Computed values

Q: What does r2SCAN+rVV10 give for PtRh2O4 [R-3m]?
A: The volume is 11.5 Å³/atom.

Task: estimate the r2SCAN result for Ni3Ta3SiB2 [No. 189].
Answer: volume 11.7 Å³/atom

Q: What does HSEsol give for AcLiSiS4 [No. 40]?
A: The volume is 22.5 Å³/atom.

Task: estimate the r2SCAN result for GaTaCo2 [No. 225].
Answer: volume 12.9 Å³/atom
Experiment gives GaTaCo2 (Fm-3m) a volume of 12.99 Å³/atom (diffraction).